Q: What does PET-MAD-S 1.6 (machine-learned potential) give for TlCu3Se2 (C2/m) (-1.5% biaxial strain in the (001) plane)?
A: The energy relative to the unstrained cell is 1.743 meV/atom and the mean in-plane stress, positive in tension is -0.961 GPa.

Task: estimate the WC result for MnAu2Ag6 (P-1).
Answer: net magnetic moment 0.47 μB per atom

Q: What does PBE0 give for Ag2CdSiSe4 (I-42m) (remark: doubtful)?
A: The calculated smallest direct gap is 2.093 eV.

Task: estimate the HSE06 result for Hf3In (P63/mmc) (remark: doubtful: it includes the strain energy of another functional's geometry).
Answer: formation energy -0.14 eV per atom

Task: estimate the LDA result for Sr2Nb2O7 (Cmc21).
Answer: calculated band gap 2.60 eV
In experiments on Sr2Nb2O7 (Cmc21), the band gap is 3.9 eV (layered perovskite).

Q: What does r²SCAN+D3(BJ) give for C6Br6 (P21/c) (same cell size and shape as C6I6) (remark: doubtful)?
A: The hole mass (harmonic mean over directions) is 2.794 m_e.

Task: estimate the SevenNet-l3i5 (machine-learned potential) result for LaY3Ag2 (P4/mmm) (remark: without LO-TO splitting).
Answer: highest zone-center phonon frequency 125 cm⁻¹

Q: What does mBEEF give for Ba2PbTe3 (P-3m1)?
A: The calculated smallest direct gap is 2.110 eV.

Q: What does vdW-DF-cx give for Al5PAs4 (R-3m) (uniaxial [0001] strain of +2.4%)?
A: The calculated band gap is 0.00 eV.

Task: estimate the HSE06+D3 result for C5FeO5 (C2/c) (P = 4 GPa).
Answer: calculated smallest direct gap 4.763 eV

Q: What does MVS give for YFe2Ge2 (I4/mmm)?
A: The density of states within about 0.2 eV of the Fermi level is 0.672 states/eV per atom, the spin polarisation near the Fermi level is -53.46 % and the largest spin moment on one atom is 2.595 μB.

Q: What does HSE06 give for HfTi2Ni4Sb4 (Ama2) (same cell size and shape as HfTi2Pt4Sb4)?
A: The calculated band gap is 0.74 eV.

Task: estimate the r²SCAN+D3(BJ) result for C2H6Hg (P21/c) (P = 1.5 GPa).
Answer: volume 9.4 Å³ per atom

Q: What does HSE06+D3 give for AsS2 (C2/m)?
A: The calculated smallest direct gap is 1.908 eV.

Task: estimate the PET-OMat-S (machine-learned potential) result for Li2MgI4 (Cmmm).
Answer: volume 31.3 Å³ per atom

Q: What does r2SCAN give for KMn2F7 (Cmmm)?
A: The volume is 13.7 Å³ per atom.

Q: What does HSE06 give for NaLiHfF6 (P312)?
A: The calculated smallest direct gap is 10.13 eV.

Task: estimate the r²SCAN+rVV10 result for C6H8O4 (P-1).
Answer: volume 8.6 Å³ per atom
In the lab, it shows a volume of 9.30 Å³/atom (150 K, diffraction).

Q: What does MS-B86bl give for CoPd2Ni9 (P4/mmm)?
A: The density of states within about 0.4 eV of the Fermi level is 1.089 states/eV per atom, the spin polarisation near the Fermi level is -70.52 % and the largest spin moment on one atom is 1.968 μB.

Q: What does LDA give for Zn4SSe2Te (Pmm2) (P = 4 GPa)?
A: The volume is 20.8 Å³ per atom.

Q: What does PBEsol+D3 give for MgAgAlTe3 (Cm) (remark: doubtful: it includes the strain energy of another functional's geometry)?
A: The formation energy is -0.41 eV per atom.

Task: estimate the PBEsol+D3(BJ) result for Sr6SnO8 (Fm-3m).
Answer: volume 16.7 Å³ per atom

Task: estimate the HSE06 result for Ag2HfSO6 (Fm-3m).
Answer: calculated band gap 3.82 eV

Q: What does r²SCAN+D3(BJ) give for C6H10N22O4 (P-1) (remark: without LO-TO splitting)?
A: The highest zone-center phonon frequency is 3589 cm⁻¹.
Measurements on C6H10N22O4 (P-1) find a highest zone-centre phonon of 3417 cm⁻¹ (infrared).

Q: What does OFR2 give for Co7Sn (Fm-3m)?
A: The net magnetic moment is 1.30 μB per atom.

Q: What does RPA@r²SCAN give for Zr2HgAl (P4/mmm)?
A: The formation energy is -0.38 eV per atom.

Task: estimate the r²SCAN+rVV10 result for PdTe (Fm-3m) (biaxially strained by +0.5% in the (001) plane).
Answer: volume 21.5 Å³ per atom
As measured, unstrained PdTe (P63/mmc) has a volume of 21.17 Å³/atom (diffraction).

Task: estimate the PET-OMat-S (machine-learned potential) result for Pb3ZnS4 (P-43m).
Answer: lowest optical phonon at the zone centre (negative if imaginary) 36.07 cm⁻¹

Task: estimate the WC result for FeAuSb4 (P2/m) (biaxially strained by -1.5% in the (001) plane).
Answer: volume 22.4 Å³ per atom

Task: estimate the rVV10 result for C5H8F4N2O (C2/c).
Answer: volume 8.7 Å³ per atom
In experiments on it, the volume is 9.04 Å³/atom (93 K, diffraction).

Q: What does rev-vdW-DF2 give for CaLa3Pt2Si2 (P-1) (remark: doubtful: it includes the strain energy of another functional's geometry)?
A: The formation energy is -0.85 eV per atom.

Q: What does mTASK give for VFe (P4/mmm) (remark: doubtful)?
A: The density of states within about 0.2 eV of the Fermi level is 0.729 states/eV per atom, the mean Fermi velocity is 4.687 10⁵ m/s, the spin polarisation near the Fermi level is 3.90 % and the largest spin moment on one atom is 2.639 μB.
Experimentally, VFe (CsCl type, ordered, Pm-3m) has an ordered moment of 1.14 μB (for Fe, approximate, derived from sublattice moments of 80% ordered sample).